DFT results

Al<sub>2</sub>BaO<sub>6</sub>Ti [P4/mmm]; GGA-PBEsol; mean electron effective mass: 0.90 m_e
C<sub>6</sub>CsW<sub>2</sub> [Fd-3m]; GGA-PBE; formation energy: 1.6 eV/atom
BeCd3Se2Te2 [P3m1]; GGA-PBE (remark: without LO-TO splitting); highest zone-center phonon frequency: 460 cm-1
Al<sub>2</sub>As<sub>5</sub>GaIn<sub>2</sub> [R3m], -2% (11-20) biaxial strain; PBE+D3(BJ); volume: 24 Å³/atom
CuZnPb2O6 [R3]; r²SCAN; spin polarisation near the Fermi level: -87.08 %
TiTaCV [R3m]; RPBE (remark: doubtful: it includes the strain energy of another functional's geometry); formation energy: -0.3 eV/atom
Ag3In [P-3m1], -1.2% biaxial strain in the (0001) plane; PET-OMat-S (machine-learned potential); volume: 19 Å³/atom; vs observed: unstrained Ag3In (Pm-3m): volume 17.79 Å³/atom (diffraction)
CdMg<sub>3</sub>S<sub>4</sub> [P-43m], -3% (111) biaxial strain; GGA-PBEsol; lowest optical phonon at the zone centre (negative if imaginary): 71.55 cm⁻¹; mean electronic relative permittivity: 4.597; long-wavelength refractive index (mean over directions): 2.144; birefringence (extraordinary less ordinary index): 0.023
Co<sub>2</sub>Si<sub>2</sub>TaTi [Pmn2<sub>1</sub>]; GGA-PBEsol; calculated band gap: 0.0 eV
C<sub>3</sub>GeSn<sub>4</sub> [P-43m]; GGA-PBE; volume: 19 Å³/atom
Si2CGe [Pm], -1.5% biaxial strain in the (001) plane; GGA-PBEsol; density of states within about 0.4 eV of the Fermi level: 0.141 states/eV per atom; energy relative to the unstrained cell: 6.212 meV/atom; mean in-plane stress, positive in tension: -4.171 GPa
Co<sub>4</sub>HfNbSi<sub>4</sub> [Cmmm], +2.4% (010) biaxial strain; r²SCAN; volume: 13 Å³/atom
MoO<sub>6</sub>W [Fm-3m], +1% strain applied along the [111] axis; GGA-PBE; calculated smallest direct gap: 0.216 eV
CdZnCl4 [C2/m]; GGA-PBE (remark: doubtful: it includes the strain energy of another functional's geometry); formation energy: -1.1 eV/atom
Cd<sub>3</sub>Se<sub>2</sub>Te [P3m1], (0001) biaxial strain, ε<sub>∥</sub> = +3%, ε<sub>⊥</sub> = 0; MACE-MPA-0+D3(BJ) (machine-learned potential); energy relative to the unstrained cell: 15.90 meV/atom; mean in-plane stress, positive in tension: 2.573 GPa
AgGa<sub>2</sub>NaS<sub>4</sub> [C2/m], at a pressure of 1 GPa; GGA-PBE; calculated smallest direct gap: 1.188 eV
Ru2Co2PdSi10 [R3m]; r²SCAN; density of states within about 0.4 eV of the Fermi level: 0.334 states/eV per atom
LaFe3O6 [P3m1]; GGA-PBEsol (remark: not the ground state); calculated band gap: 0.0 eV
Ge<sub>2</sub>SeTe, atomically thin sheet, +2% in-plane uniaxial strain perpendicular to the shortest lattice vector, other dimensions fixed; r2SCAN+rVV10; mean distance to the nearest neighbour: 2.612 Å; height between the outermost atoms: 8.750 Å; shortest distance from Te to its first shell of neighbours: 2.759 Å
3C-CSi; HSE; calculated band gap: 2.3 eV; vs observed: band gap 2.23 eV (3C, 298 K, indirect)
C<sub>4</sub>V<sub>3</sub>W [Pm-3m]; GGA-PBEsol; lattice constant a: 4.188 Å; density: 8.699 g/cm³; mean distance to the nearest neighbour: 2.094 Å
AuCu<sub>2</sub>Sn<sub>3</sub> [Cm], +0.75% (001) biaxial strain; r²SCAN; density of states within about 0.4 eV of the Fermi level: 0.347 states/eV per atom; energy relative to the unstrained cell: 0.848 meV/atom; mean in-plane stress, positive in tension: 0.949 GPa
SeSr [Fm-3m], lattice fixed to that of CaSe; HSE06@PBE; calculated band gap: 2.7 eV; vs observed: unstrained SeSr (Fm-3m): band gap 3.81 eV (single crystal, optical spectra)
CaLa<sub>2</sub>NbO<sub>6</sub> [P2<sub>1</sub>/c]; GGA-PBEsol (remark: doubtful); density of states within about 0.4 eV of the Fermi level: 0.394 states/eV per atom